DFT results

Task: estimate the r²SCAN result for Ba2TiMoO6 (Fm-3m).
Answer: bulk elastic modulus 183 GPa

Q: What does r²SCAN+U give for Gd2Mo2O7 (I41/a, #88)?
A: The bulk elastic modulus is 194 GPa.
As measured, Gd2Mo2O7 (Fd-3m) has a bulk modulus of 151.8 GPa (powder, 295 K, synchrotron XRD in a diamond anvil cell).

Q: What does r²SCAN give for Li3ScO3 (P-31m)?
A: The bulk elastic modulus is 107 GPa.

Task: estimate the r²SCAN result for Ta3NbOs4Ga2 (R-3m, #166).
Answer: bulk elastic modulus 265 GPa